Simulation summary

β-bismuth tantalate by hybrid DFT (HSE06) -> calculated largest gap near EF 4.080 eV, calculated energy gap between occupied and unoccupied states 4.080 eV [lab value: band gap 2.77 eV (powder, UV-visible diffuse reflectance)]
alpha-lead dioxide (space group Pbcn, #60) by CAM-B3LYP (remark: doubtful) -> calculated largest gap near EF 2.843 eV, calculated energy gap between occupied and unoccupied states 2.843 eV [lab value: PbO2 (β, P42/mnm): optical gap 1.7 eV]
SnZrCl6 (space group R-3) by TASK -> calculated largest gap near EF 2.966 eV, calculated energy gap between occupied and unoccupied states 2.966 eV
gallium nitride (space group P4₂/mnm, #136), neutral missing gallium atom, calculated in a cell of 32 atoms by GW (G0W0 from r2SCAN) -> calculated largest gap near EF 1.447 eV [lab value: undoped GaN (P63mc): band gap 3.44 eV (direct)]
Sc5NCl8 (space group C2/m), neutral Sc vacancy (12-fold site), 28-atom cell by hybrid DFT (HSE06) (remark: doubtful: a hybrid seldom loses a moment, so this one has probably kept a false state from its start) -> calculated largest gap near EF 3.354 eV, calculated energy gap between occupied and unoccupied states 0.000 eV, net spin magnetization integrated over the cell 0.000 μB, maximum atom-resolved spin moment 0.000 μB
Ca₂ZnO₃ (space group Immm, #71), neutral antisite calcium on the zinc sublattice, calculated in a cell of 30 atoms by WC -> calculated largest gap near EF 3.020 eV, calculated energy gap between occupied and unoccupied states 3.020 eV
Ag₄TiTe₄ (space group I-42m, #121), hafnium at the titanium position, 1 out of 4 by GAM -> calculated largest gap near EF 0.939 eV, calculated energy gap between occupied and unoccupied states 0.939 eV
Rb₂NaTlF₆ (space group Fm-3m, #225), lead at the thallium position, 1 out of 4 by HSE12s (remark: doubtful) -> calculated largest gap near EF 3.356 eV
MgY₂HfO₆ (space group P2₁/c, #14), neutral missing oxygen atom (site 3 of 3), calculated in a cell of 40 atoms by hybrid DFT (HSE06) -> calculated largest gap near EF 3.655 eV, calculated energy gap between occupied and unoccupied states 2.548 eV
Sn₂Ge₃SiN₈ (space group R3m, #160), neutral missing tin atom (6-fold site), calculated in a cell of 28 atoms by r2SCANh -> calculated largest gap near EF 0.337 eV, net spin magnetization integrated over the cell 4 μB, maximum atom-resolved spin moment 0.506 μB
HfSn₃O₈ (space group Immm, #71) by hybrid DFT (HSE06) -> calculated largest gap near EF 3.490 eV, calculated energy gap between occupied and unoccupied states 3.490 eV
Ge₂N₂O (space group Cm, #8), selenium at the germanium position, 1 out of 12 by hybrid DFT (HSE06) -> calculated largest gap near EF 3.398 eV, calculated energy gap between occupied and unoccupied states 3.398 eV
gallium phosphide (space group P4₂/mnm, #136), selenium at the phosphorus position, 1 out of 16 by hybrid DFT (HSE06) -> calculated largest gap near EF 1.727 eV, calculated energy gap between occupied and unoccupied states 0.000 eV [lab value: undoped GaP (F-43m): band gap 2.26 eV (approximate)]
PbSn₃S₄ (space group Pm, #6), chlorine at the sulfur position (site 3 of 4), 1 out of 16 by hybrid DFT (HSE06) -> calculated largest gap near EF 0.788 eV, calculated energy gap between occupied and unoccupied states 0.000 eV
Mg2IrInO6 (space group R3), neutral Mg vacancy (site 2 of 2), 40-atom cell by hybrid DFT (HSE06) (remark: not the ground state; doubtful: the result may have an error that comes from the set-up or the analysis) -> calculated largest gap near EF 0.398 eV
Pb3CdSn3Te7 (space group P1) by r2SCAN-L (remark: doubtful: the cell may not be fully relaxed) -> calculated largest gap near EF 0.425 eV, calculated energy gap between occupied and unoccupied states 0.425 eV
BaMg₂Sb₂ (space group C2/c, #15), neutral antisite magnesium on the antimony sublattice, calculated in a cell of 40 atoms by DFT (r2SCAN) -> calculated largest gap near EF 0.384 eV, calculated energy gap between occupied and unoccupied states 0.384 eV
InGa₄Al₃N₈ (space group Pm, #6), neutral missing gallium atom (site 4 of 4), calculated in a cell of 64 atoms by DD-RSH-CAM -> calculated largest gap near EF 2.425 eV, calculated energy gap between occupied and unoccupied states 2.425 eV, net spin magnetization integrated over the cell 3 μB, maximum atom-resolved spin moment 0.619 μB
KCuHfS3 (space group Cmcm), Ti substituting for Hf, 1 in 6 by hybrid DFT (HSE06) -> calculated largest gap near EF 1.277 eV, calculated energy gap between occupied and unoccupied states 1.277 eV [lab value: KCuHfS3 (Cmcm): optical gap 1.7 eV (roughly, at an unstated temperature, by diffuse reflectance, on a powder)]
CoTcCl6 (space group P-31m), neutral Cl vacancy, 24-atom cell by r2SCAN+rVV10 -> calculated largest gap near EF 0.243 eV, calculated energy gap between occupied and unoccupied states 0.203 eV
Zn2PBr (space group P-4m2) by r2SCAN+D4 -> calculated largest gap near EF 1.957 eV, calculated energy gap between occupied and unoccupied states 1.957 eV
FrNa₂AsS₄ (space group I-42m, #121), tellurium at the sulfur position, 1 out of 16 by DFT (r2SCAN) -> calculated largest gap near EF 2.054 eV, calculated energy gap between occupied and unoccupied states 2.054 eV
NaBTiO₄ (space group I-4, #82) by r2SCAN+rVV10 -> calculated largest gap near EF 4.633 eV, calculated energy gap between occupied and unoccupied states 4.633 eV
2H-copper aluminum oxide, rhodium at the copper position, with 5.56% rhodium by HISS (remark: doubtful) -> calculated largest gap near EF 1.826 eV
GeSi3 (space group P31m) by hybrid DFT (HSE06) -> calculated largest gap near EF 0.966 eV, calculated energy gap between occupied and unoccupied states 0.966 eV
Ga2BN3 (space group Imm2), neutral N vacancy (next to 1 B), 30-atom cell by sX-LDA -> calculated largest gap near EF 2.273 eV, calculated energy gap between occupied and unoccupied states 0.603 eV, net spin magnetization integrated over the cell 1 μB, maximum atom-resolved spin moment 0.221 μB
CdS (space group P1), neutral Cd vacancy (site 6 of 6), 36-atom cell by hybrid DFT (HSE06) -> calculated largest gap near EF 1.800 eV, calculated energy gap between occupied and unoccupied states 0.000 eV [lab value: undoped CdS (phase not stated): band gap 2.4 eV (direct, bulk)]
MgCdZn₂Se₄ (space group Pmm2, #25), neutral antisite zinc on the cadmium sublattice, calculated in a cell of 32 atoms by hybrid DFT (HSE06) -> calculated largest gap near EF 2.272 eV, calculated energy gap between occupied and unoccupied states 2.272 eV
HfSiC₂ (space group P6₃mc, #186), antimony at the silicon position (site 2 of 2), 1 out of 12 by hybrid DFT (HSE06) -> calculated largest gap near EF 0.944 eV, calculated energy gap between occupied and unoccupied states 0.213 eV, net spin magnetization integrated over the cell 1 μB, maximum atom-resolved spin moment 0.109 μB
CuHg₂InS₄ (space group Pmn2₁, #31), lead at the copper position, 1 out of 4 by r2SCAN+rVV10 -> calculated largest gap near EF 0.256 eV, calculated energy gap between occupied and unoccupied states 0.000 eV
MgZn₆Se₇ (space group R3m, #160), neutral missing selenium atom (site 6 of 7), calculated in a cell of 42 atoms by TM -> calculated largest gap near EF 1.586 eV, calculated energy gap between occupied and unoccupied states 1.586 eV
In₂AsBi (space group I-42d, #122), gallium at the indium position, 1 out of 16 by hybrid DFT (HSE06) (remark: doubtful) -> calculated largest gap near EF 0.352 eV, calculated energy gap between occupied and unoccupied states 0.352 eV